Within DFT-r2SCAN, titanium monoaluminide (TiAl) (space group #63) (at the lattice parameters of HfAl) is found to have a density of states within about 0.2 eV of the Fermi level of 0.811 states/eV per atom and a mean Fermi velocity of 3.453 10⁵ m/s.

ordered Ge₀.₅Si₀.₅O₂ (space group #69) was studied in rigid-ion Morse (force field), where its volume equals 19.6 Å³/atom.

Within DFT-PBEsol, HfO2 (space group Pbca) is found to have a volume of 13.0 Å³/atom. When it is measured, the volume is 11.04 Å³/atom (diffraction).

CrCuNI (space group #160) was studied in DFT (LDA) (remark: not the ground state), where its energy of formation equals -0.04 eV/atom.

AlNaK₂As₂ (space group #72) was studied in DFT-PBE, where its elastic Debye temperature equals 248.6 K.

MoTiN₂ (space group #174) (ε = -1.5% along [1-100], all other strain components zero) was studied in rev-vdW-DF2, where its computed band gap equals 0.00 eV.

MnCo2Ge (space group Fm-3m) (on the lattice of MnCo2Si) was studied in DFT-PBEsol, where its elastic constant C12 equals 238.6 GPa, its elastic constant C44 equals 172.9 GPa, its largest spin moment on one atom equals 2.857 μB, its Poisson's ratio (Hill average) equals 0.314, its longitudinal speed of sound in a polycrystal equals 6.912 km/s and its transverse speed of sound in a polycrystal equals 3.600 km/s. Experimentally, unstrained MnCo2Ge (Fm-3m) has an ordered moment of 3.25 μB (for Mn, XMCD).

Within DFT-PBEsol, HfZr2O6 (space group I4/mmm) (at 3 GPa) is found to have a change in volume of -1.114 %.

GaSc₂N₃ (space group #164) (ε_biax = -1.5% in the (0001) plane) was studied in DFT-PBEsol, where its computed smallest direct gap equals 1.834 eV.

In2AlP2As (space group P3m1) was studied in MACE-MPA-0+D3(BJ) (machine-learned potential) (remark: without LO-TO splitting), where its top optical phonon equals 373 cm-1.

GeSb2S4 (space group I-4m2) was studied in optB86b-vdW (remark: doubtful: it includes the strain energy of another functional's geometry), where its energy relative to the R3m structure equals 45.56 meV/atom.

Within DFT-PBE, Sn3Ge8Si3 (space group Cm) is found to have a volume of 25.5 Å³/atom.

Within DFT-PBE, Mg₂EuSb₂ (space group #164) is found to have an energy of formation of -0.74 eV/atom.

Within DFT-PBEsol, BiRb₃ (space group #225) (P = 2 GPa) is found to have a lattice constant a of 8.522 Å, a density of 4.995 g/cm³, a mean distance to the nearest neighbour of 3.690 Å and a mean distance from the Rb site to its 8 nearest neighbours of 3.690 Å. When BiRb3 (BiF3 type, Fm-3m) at ambient pressure is measured, a = 8.98 Å (high-temperature phase, above 503 K). When BiRb3 (cubic, Fm-3m) at ambient pressure is measured, the density is 4.27 g/cm³ (X-ray density).

Within PBE+D3(BJ), Bi₂Cd₃S₂Cl₈ (space group #12) is found to have a mean distance from the Cd site to its 2 nearest neighbours of 2.434 Å.

Within PBE+D3(BJ), PbGe₃ (space group #156) is found to have an elastic Debye temperature of 219.9 K.

Within MACE-MPA-0 (machine-learned potential), In₃SbS₄ (space group #121) (remark: doubtful: it relaxed to a cell whose proportions differ from the given one's by over 8%) is found to have a volume of 32.3 Å³/atom.

Zn₅MgO₆ (space group #156) (ε_biax = +3% in the (10-10) plane) was studied in rigid-ion Morse (force field), where its volume equals 12.0 Å³/atom.

Within DFT-PBE, CdS (space group P63mc) is found to have a mean electron mass of 0.13 m_e. In experiments on CdS (wurtzite, P63mc), the electron mass is 0.205 m_e (single crystal, exciton magneto-absorption).

NbSi₂C₃ (space group #156) (ε_biax = -1.2% in the (11-20) plane) was studied in DFT-r2SCAN, where its lattice constant a equals 3.143 Å, its lattice constant c equals 15.91 Å, its density equals 4.475 g/cm³, its mean distance to the nearest neighbour equals 1.914 Å, its shortest distance from C to its first shell of neighbours equals 1.870 Å and its longest distance from C to its first shell of neighbours equals 2.144 Å.

Br2Cl3F3 (space group Cm) (+1.5% biaxial strain in the (001) plane) was studied in DFT (LDA) (remark: doubtful: it relaxed to a cell whose proportions differ from the given one's by over 8%), where its volume equals 20.0 Å³/atom.

ordered Na₀.₇₅Li₀.₂₅S (space group #164) was studied in vdW-DF-cx (remark: doubtful), where its hole mass (harmonic mean over directions) equals 1.215 m_e.

Within DFT-PBEsol, In₃La (space group #221) is found to have a volume of 26.0 Å³/atom.

Within DFT (LDA), cubic perovskite caesium magnesium fluoride is found to have a hole mass (harmonic mean over directions) of 1.303 m_e.

Within DFT-PBE, V₂Se₅ (space group #139) (P = 6 GPa) is found to have a volume of 27.8 Å³/atom.

Within GFN1-xTB (tight binding), ordered W₀.₇₅Mo₀.₂₅S₂ (space group #187) (+2.4% strain applied along the [0001] axis) is found to have a volume of 17.5 Å³/atom.

B1 calcium monosulfide was studied in PET-OMat-S (machine-learned potential), where its volume equals 23.4 Å³/atom. As measured, CaS (Fm-3m) has a volume of 23.03 Å³/atom (diffraction).

MnCrCs₂F₁₀ (space group #26) was studied in PBE+U, where its lattice constant a equals 5.612 Å, its lattice constant b equals 8.135 Å and its lattice constant c equals 11.35 Å.

A 2D sheet of NbSSe was studied in PET-OMat-S (machine-learned potential), where its mean in-plane Young's modulus of the sheet equals 61.12 N/m.

Within DFT-PBE, Ba3ZrTi2Se9 (space group P4mm) (-1.2% biaxial strain in the (100) plane) is found to have a density of states within about 0.4 eV of the Fermi level of 0.271 states/eV per atom.

Cu₃GeO₄ (space group #8) (at the lattice parameters of Sn₃GeO₄) was studied in vdW-DF-cx, where its density of states within about 0.2 eV of the Fermi level equals 0.797 states/eV per atom and its largest spin moment on one atom equals 0.008 μB.

Within DFT-PBE, vanadium trioxide (V₂O₃) (space group #62) (at the lattice parameters of Ti₂O₃) is found to have a density of states within about 0.4 eV of the Fermi level of 0.718 states/eV per atom, a spin polarisation near the Fermi level of 66.39 % and a largest spin moment on one atom of 1.699 μB. In the lab, unstrained V2O3 (phase not stated) shows an ordered moment of 1.2 μB (for V, antiferromagnetic phase).